Computed values

r2SCAN+D3(BJ)-ATM run on In₄SiGe₃O₁₄ (R-3m) (remark: doubtful) finished: harmonic mean of the directional hole effective masses = 4.642 mₑ
hybrid DFT (HSE06) run on Ca₄Fe (Pm-3m) finished: heat of formation = 0.3 eV/atom
PET-MAD-S 1.6 (machine-learned potential) run on InGaPAs (Pmm2) finished: cell volume per atom = 24 Å³ per atom
DFT (r2SCAN) run on Li2BeSiTe4 (I-4), at 4 GPa finished: (V − V0)/V0 = -9.390 %
DFT (r2SCAN) run on Sr₂RuAlO₆ (Fm-3m) (remark: not the ground state) finished: cell volume per atom = 11 Å³ per atom
DFT-PBEsol run on Tl₂PtBr₄Cl₂ (I4/mmm) finished: cell volume per atom = 28 Å³ per atom
DFT (LDA) run on Y₂SiSe (P4/mmm) (remark: without LO-TO splitting) finished: top zone-centre optical mode = 293 cm^-1
DFT (r2SCAN) run on V2Al (Cmcm), at 6 GPa finished: wavenumber of the lowest-lying optical phonon at the Brillouin zone centre (negative if imaginary) = 170.0 cm^-1
DFT-PBEsol run on MgZrZn₂ (Fm-3m) finished: cell volume per atom = 17 Å³ per atom
TM run on Ti₆CSb (R-3) finished: heat of formation = -0.5 eV/atom
revPBE0 run on TlCaRhI6 (P312) finished: incompressibility = 10 GPa
hybrid DFT (HSE06) run on Cu₂AuIn₂ (P3m1), constrained to the Ni₂AuIn₂ lattice finished: calculated electronic band gap = 0.0 eV
DFT (LDA) run on rock-salt ZrC (Fm-3m) finished: mean density of states in a window of roughly ±0.2 eV centred on EF = 0.151 states/eV per atom, mean Fermi velocity ⟨vF⟩ = 5.625 10⁵ m/s, ħω_p (directional average) = 3.220 eV, ρ0λ averaged over transport directions = 30.49 10⁻¹⁶ Ω m²
DFT-PBEsol run on Al₂GeSe (I-42d), biaxially strained by +1% in the (001) plane (remark: without LO-TO splitting) finished: top zone-centre optical mode = 380 cm^-1
SCAN+rVV10 run on SrMg₂BiSb (Cmcm) (remark: doubtful: the gap is so narrow that the bands may be inverted) finished: electron effective mass = 0.31 mₑ
hybrid DFT (HSE06) run on RuAl₅ (P-3m1) finished: wavenumber of the lowest-lying optical phonon at the Brillouin zone centre (negative if imaginary) = 76.66 cm^-1
PBEsol+U run on LiAuMoO₄ (I-4) finished: electron effective mass = 0.82 mₑ
DFT-PBEsol run on SrPbZnO₂ICl (Cm) finished: cell volume per atom = 23 Å³ per atom
DFT-PBEsol run on Hf₂Ti₂N₃ (Imm2) finished: heat of formation = -1.6 eV/atom
SCAN+rVV10 run on rock salt aluminum nitride finished: cell volume per atom = 8 Å³ per atom [measured: AlN (P63mc): volume = 10.43 Å³/atom (diffraction)]
DFT (r2SCAN) run on ordered CuS₀.₈Te₀.₂ (R3m) finished: wavenumber of the lowest-lying optical phonon at the Brillouin zone centre (negative if imaginary) = 34.24 cm^-1
MACE-MPA-0 (machine-learned potential) run on Cs₅CuO₂Te (P4/mmm) finished: stiffness matrix element C44 = 5.91 GPa, Poisson's ratio (Voigt–Reuss–Hill average) = 0.319, longitudinal wave speed cL in a polycrystal = 2.709 km s⁻¹, S-wave velocity of the polycrystalline material = 1.396 km s⁻¹, Debye temperature from elastic constants = 137.5 K
AM05 run on Zr₂NbTaN₄ (Pmm2) finished: mean density of states in a window of roughly ±0.2 eV centred on EF = 0.415 states/eV per atom
DFT-PBEsol run on In₄AlAs₂NSb₂ (Cm) finished: mean density of states in a window of roughly ±0.4 eV centred on EF = 0.140 states/eV per atom
r2SCAN+D3(BJ) run on HfSn3SSe7 (P3m1), -1.2% biaxial strain in the (0001) plane (remark: without LO-TO splitting) finished: top zone-centre optical mode = 328 cm^-1
DFT-PBEsol run on Ti₂VC₃ (P-3m1) finished: incompressibility = 288 GPa
HSE06+D3(BJ) run on Bi₄Te₄SeS (P2/m) finished: calculated electronic band gap = 0.4 eV
DFT-PBEsol run on NbCr₂Si (Ama2), constrained to the Ta₂NbSi lattice (remark: doubtful) finished: mean density of states in a window of roughly ±0.2 eV centred on EF = 0.795 states/eV per atom, spin polarisation near the Fermi level = 8.32 %, largest local magnetic moment (spin contribution) = 1.178 μ_B
DFT (LDA) run on CdZn₄SeTe₄ (R3m) finished: heat of formation = -0.4 eV/atom
r2SCAN+D3(BJ) run on ZnThBr6 (C2/m) finished: harmonic mean of the directional hole effective masses = 1.569 mₑ
HISS run on WAl₅ (R32), uniaxial [1-100] strain of +1.2% finished: calculated electronic band gap = 0.0 eV
vdW-DF3-opt2 run on BeHg3S4 (P-43m) finished: mixing energy relative to BeS and HgS in the F-43m structure = 42.35 meV atom⁻¹